Computed values

formula & space group & case & theory & remark & result & experiment \\
\hline
MoN & P63/mmc & -2.4% biaxial strain in the (0001) plane & DFT (r2SCAN) & - & softest optical mode frequency at q = 0 (negative if unstable) 118.7 cm-1 & - \\
Ge₂Si & P3m1, No. 156 & +4.5% (0001) biaxial strain, out-of-plane dimension fixed & SevenNet-l3i5 (machine-learned potential) & - & E(ε) − E(0) 43.15 meV atom⁻¹; mean in-plane stress σ_∥ (positive = tensile) 6.067 GPa & - \\
RbCs₄F₃Br₂ & P4/mmm, No. 123 & - & HSE06@PBE & - & calculated min. direct gap 5.281 eV & - \\
Zn₃STe₂ & Cm, No. 8 & biaxially strained by +1.5% in the (010) plane & PET-OMat-S (machine-learned potential) & - & cell volume per atom 26.8 Å3/atom & - \\
ordered Ge₀.₇₅Si₀.₂₅ & P6̄m2, No. 187 & uniaxial strain ∥ [0001]: +3%, transverse dimensions constant & DFT (r2SCAN) & - & mean NN distance 2.438 angstrom; minimum first-shell coordination distance d_min of Si 2.429 angstrom; distance from Si to its farthest first-shell neighbor 2.442 angstrom & - \\
Pb₄C₃Ge & P3m1, No. 156 & - & DFT (r2SCAN) & doubtful: it includes the strain energy of another functional's geometry & ΔE_f 1.19 eV/atom & - \\
indium gallium aluminum oxide (InGa₂AlO₆) & Cm, No. 8 & - & DFT-PBEsol & - & cell volume per atom 11.1 Å3/atom & - \\
PtS2 & P-3m1 & - & optB88-vdW & doubtful: it relaxed to a cell whose proportions differ from the given one's by over 8% & compression modulus 50 GPa & - \\
ordered Ta₀.₄Nb₀.₆N & P6̄m2, No. 187 & - & DFT-PBEsol & doubtful & density of states within about 0.2 eV of the Fermi energy 0.072 states/eV per atom & - \\
rubidium calcium chloride (Rb₃Ca₂Cl₇) & I4/mmm, No. 139 & +2% (110) biaxial strain, out-of-plane dimension fixed & DFT-PBEsol & - & conduction-band effective mass 0.44 m₀ & - \\
InScSTe₂ & - & atomically thin sheet, strained -1% along both in-plane axes & PET-OMat-S (machine-learned potential) & - & softest optical mode frequency at q = 0 (negative if unstable) 18.58 cm-1 & - \\
6H-SiC & P6₃mc, No. 186 & starting from P63mc structure 2 & DFT (LDA) & - & cell volume per atom 10.2 Å3/atom & volume = 10.36 Å³/atom (6-layer polytype, diffraction) \\
MgPbO3 & R3c & - & DFT-PBE & doubtful & ε_∞ (isotropic average) 6.206; static refractive index n(0) averaged over directions 2.491 & - \\
yttrium gallium indium nitride (YGaInN₃) & P3m1, No. 156 & - & r²SCAN+rVV10 & - & conduction-band effective mass 0.17 m₀ & - \\
PbSi₃O₈ & C2, No. 5 & - & SevenNet-0 (machine-learned potential) & - & cell volume per atom 16.2 Å3/atom & - \\
rhenium boride (Re₃B) & Cmcm, No. 63 & - & DFT (r2SCAN) & doubtful: it includes the strain energy of another functional's geometry & ΔE_f -0.21 eV/atom & - \\
lithium gallium aluminum oxide (Li₂GaAlO₄) & C2/m, No. 12 & biaxially strained by -3% in the (010) plane & DFT-PBEsol & - & E(ε) − E(0) 16.75 meV atom⁻¹; mean in-plane stress σ_∥ (positive = tensile) -10.59 GPa & - \\
AlBN₂ & Amm2, No. 38 & - & PBE+D3(BJ) & - & cell volume per atom 10.7 Å3/atom & - \\
CoCu intermetallic & Fd3̄m, No. 227 & - & TPSS & - & density of states within about 0.4 eV of the Fermi energy 0.858 states/eV per atom; near-E_F spin polarization -64.49 %; max. atomic spin moment m_s 1.633 μB & - \\
barium calcium copper oxide (BaCaCu₂O₄) & Amm2, No. 38 & - & MACE-MPA-0 (machine-learned potential) & - & cell volume per atom 15.2 Å3/atom & - \\
AgGaSSe & - & sheet, on the lattice of InGaSSe & DFT (LDA) & doubtful & WF 5.50 eV & - \\
K₃SbTe₄ & R3c, No. 161 & - & PET-OMAD-S+D3(BJ) (machine-learned potential) & doubtful & ΔE_f -0.63 eV/atom & - \\
Au2Ga3Al3 & P-4m2 & - & WC & - & density of states within about 0.2 eV of the Fermi energy 0.339 states/eV per atom & - \\
ordered Mo₀.₅W₀.₅O₃ & P4/mmm, No. 123 & biaxially strained by +0.5% in the (001) plane & PET-OMat-S (machine-learned potential) & without LO-TO splitting & top zone-centre optical mode 922 cm-1 & - \\